First-principles data

| Formula | Symmetry | System | measured | Functional | Volume [Å³ per atom] |
|---|---|---|---|---|---|
| rhombohedral nickel sulphide | - | biaxially strained by +2% in the (0001) plane | unstrained NiS (R3m): volume = 14.02 Å³/atom (diffraction) | PBEsol | 13.5 |
| lanthanum zinc titanate | Fm-3m | - | La2ZnTiO6 (P21/c): volume = 12.33 Å³/atom (diffraction) | PBEsol | 12.0 |
| Ga3P2As | C222 | - | - | PBEsol | 21.4 |
| ordered Ga0.75Al0.25Sb | R3m | uniaxial strain ∥ [0001]: -1% | - | PBE | 29.9 |